With SevenNet-0 (machine-learned potential), we obtain for Zr3MoN4 in P-6m2 a lowest optical phonon at the zone centre (negative if imaginary) of 79.66 cm⁻¹. With HSE06@PBE, we obtain for C2SiZr in R3m (uniaxial [0001] strain of +2.25%, laterally clamped) a calculated band gap of 1.7 eV. With PW91, we obtain for hexagonal B2Hf a density of states within about 0.2 eV of the Fermi level of 0.096 states/eV per atom. With DFT-PBEsol, we obtain for Ba3SrTe4 in Pm-3m a bulk modulus of 33 GPa. Calculations on K in Im-3m (+1% uniaxial strain along [110]) with DFT-PBE yield a density of states within about 0.2 eV of the Fermi level of 0.731 states/eV per atom and a mean Fermi velocity of 8.375 10⁵ m/s. With DFT-PBE, we obtain for 4H-SZn (initial space group P63mc) a volume of 20 Å³/atom. In the lab, SZn (P63mc) shows a volume of 19.81 Å³/atom (4-layer polytype, diffraction). With DFT-r2SCAN, we obtain for half-Heusler AlLiSi (biaxial ε∥ = +2%, (110) plane) an energy relative to the unstrained cell of 6.754 meV/atom and a mean in-plane stress, positive in tension of 3.035 GPa. Calculations on Cu2Pt in Immm with DFT-PBEsol yield a transverse speed of sound in a polycrystal of 2.092 km/s and an elastic Debye temperature of 300.5 K. Calculations on rhombohedral N3Na with DFT-PBEsol yield a bulk modulus of 28 GPa. In experiments on N3Na (C2/m), the bulk modulus is 17.56 GPa (equation of state). With DFT-r2SCAN, we obtain for cubic BN (uniaxial [001] strain of +2.4%) a volume of 6 Å³/atom. Experiment gives unstrained BN (F-43m) a volume of 5.91 Å³/atom (diffraction). With PBE+D3(BJ), we obtain for 2H-S2Sn in P-3m1 ((0001) biaxial strain, ε∥ = +1.5%, ε⊥ = 0) a mean electron effective mass of 0.40 m_e. Calculations on CHf2N2Nb in P3m1 with DFT-PBEsol yield a bulk modulus of 283 GPa. Calculations on BaS3 in P-421m (biaxial ε∥ = -1%, (110) plane) with DFT-PBEsol yield a shear modulus (Hill average) of 27.18 GPa, a Young's modulus (Hill average) of 67.73 GPa, an energy relative to the unstrained cell of 1.547 meV/atom, a mean in-plane stress, positive in tension of -1.004 GPa and a Poisson's ratio (Hill average) of 0.246. Calculations on CaMg2SbAs in P3m1 (1 + 1 superlattice) with DFT-PBEsol yield a volume of 25 Å³/atom. Calculations on Al2NiPt in P4/mmm with DFT-PBEsol yield a transverse speed of sound in a polycrystal of 2.411 km/s and an elastic Debye temperature of 342.5 K. With DFT-PBE, we obtain for AlB2-type YB2 in P6/mmm a density of states within about 0.4 eV of the Fermi level of 0.328 states/eV per atom. Calculations on FLi with DFT-PBEsol yield a lattice constant a of 4.006 Å, a density of 2.680 g/cm³, a mean distance to the nearest neighbour of 2.003 Å and a mean distance from Li to its 6 nearest neighbours of 2.003 Å. In experiments on FLi (Fm-3m), a = 4.03 Å (300 K) and the density is 2.6 g/cm³ (single crystal, 293 K). With DFT-PBEsol, we obtain for AlRuTi2 in P4/mmm (keeping the Ti2RuCu lattice) a mean distance to the nearest neighbour of 2.612 Å and a mean distance from the Al site to its 8 nearest neighbours of 2.674 Å. With DFT-PBEsol, we obtain for Nb2VCN2 in P-6m2 a formation energy of -0.9 eV/atom. Calculations on CaMoO4 in I41/amd with DFT-PBEsol yield an elastic constant C33 of 153.5 GPa, an elastic constant C44 of 23.50 GPa, a Poisson's ratio (Hill average) of 0.342, a longitudinal speed of sound in a polycrystal of 5.530 km/s, a transverse speed of sound in a polycrystal of 2.713 km/s and an elastic Debye temperature of 369.7 K. As measured, CaMoO4 (I41/a) has a Poisson's ratio of 0.29 and a Debye temperature of 432.8 K (298 K, from elastic constants, Hill average from single-crystal elastic constants, ultrasonic pulse). As measured, CaMoO4 (tetragonal, I41/a) has a longitudinal speed of sound of 5.601 km/s (single crystal, 298 K, Hill average of single-crystal constants, adiabatic, ultrasonic pulse) and a transverse speed of sound of 3.066 km/s (single crystal, 298 K, Hill average of single-crystal constants, adiabatic, ultrasonic pulse). Calculations on AgFe3 in Pm-3m with MACE-MPA-0 (machine-learned potential) yield a bulk modulus of 154 GPa. With DFT-PBEsol, we obtain for MgGeN2 in R3m (+0.75% biaxial strain in the (0001) plane) an elastic constant C33 of 290.6 GPa, an elastic constant C44 of 53.85 GPa, an energy relative to the unstrained cell of 1.225 meV/atom, a mean in-plane stress, positive in tension of 2.400 GPa, a Poisson's ratio (Hill average) of 0.277 and a longitudinal speed of sound in a polycrystal of 7.227 km/s. With HSE06@PBE, we obtain for β-cristobalite SiO2 in I-42d (-3% biaxial strain in the (110) plane) a calculated smallest direct gap of 7.952 eV. In the lab, unstrained SiO2 (P42/mnm) shows an optical gap of 8.75 eV (single crystal, 290 K, optical absorption threshold). Calculations on fcc Li with DFT-PBEsol yield a density of states within about 0.2 eV of the Fermi level of 0.499 states/eV per atom, a mean Fermi velocity of 7.926 10⁵ m/s, a shear modulus (Hill average) of 5.66 GPa, a Young's modulus (Hill average) of 14.90 GPa, an elastic constant C11 of 16.05 GPa and an elastic constant C12 of 12.32 GPa. Measurements on Li (Im-3m) find a Young's modulus of 11.47 GPa. Measurements on Li (phase not stated) find a shear modulus of 4.24 GPa (83 K).